Calculated properties

crystal, symmetry, case, theory, remark, result, experiment
SnMg3LiB4H (0001) surface, "P3m1, #156", terminated at a different atomic plane, DFT-r2SCAN, perhaps lowered by a distortion, surface energy 0.56 J/m2, -
Ta2AlGaNa4O10, "Pmc21, #26", -, DFT-r2SCAN, -, formation energy per atom -2.67 eV per atom, -
CsCl-type PdCa, -, -, "phonons alone in PBEsol, at 300 K", -, electron λ_mfp(300 K) 22.1 nm, -
osmium diboride, "Pnma, #62", -, DFT-HSE06, -, total magnetic moment per atom 0.00 μB/atom, -
Ba3O2Te, "Pmmn, #59", -, r2SCAN+rVV10, -, total magnetic moment per atom 0.00 μB/atom, -
orthorhombic I titanium dioxide, -, -, "HSE06, on the structure from r2SCAN", -, HSE06 electronic dielectric constant 6.26, "TiO2 (rutile, P42/mnm): electronic permittivity 7 (single crystal, direction not clearly stated)"
lithium peroxide, "P-62m, #189", -, DFT-r2SCAN, without LO-TO splitting, ω_max(Γ) 883 cm⁻¹, "Li2O2 (P63/mmc): highest zone-centre phonon 788 cm⁻¹ (powder, Raman)"
Ba2Nd7P6, C2/m, -, r2SCAN+rVV10, 4f levels left out, computed band gap 0.00 eV, -
CuSiSe, P-3m1, -, r2SCAN+rVV10, -, average volume per atom 19.7 A^3/atom, -
BeRuSi, "Fdd2, #43", -, DFT-r2SCAN, -, average volume per atom 11.1 A^3/atom, -
ZrY4N5, "I4/m, #87", -, r2SCAN+rVV10, -, spectral width of the transparent region above the lowest plasmon frequency 0.79 eV; hyperbolic window width ΔE 0.00 eV; CIELAB chroma C*ab 20; lightness index L* 46; a* (CIE 1976 L*a*b*) -7; CIE b* -19, -
In2Sc4O9, "P-3c1, #165", -, DFT-HSE06, -, computed band gap 5.00 eV, -
Na2CuAl3Se6, C2/c, temperature: 300, Boltzmann equation in r2SCAN, -, "mean phonon Γ/ω (r2SCAN, 300 K) 11.1 %", -
Al6C3N2, "R-3m, #166", -, r2SCAN+rVV10, -, computed band gap 0.00 eV, -
Ba2O, "P4/nmm, #129", -, rev-vdW-DF2, -, average volume per atom 40.0 A^3/atom, -
MoCuO2 (01-12) surface, "R-3m, #166", -, r2SCAN+U, -, ionization energy 4.50 eV, -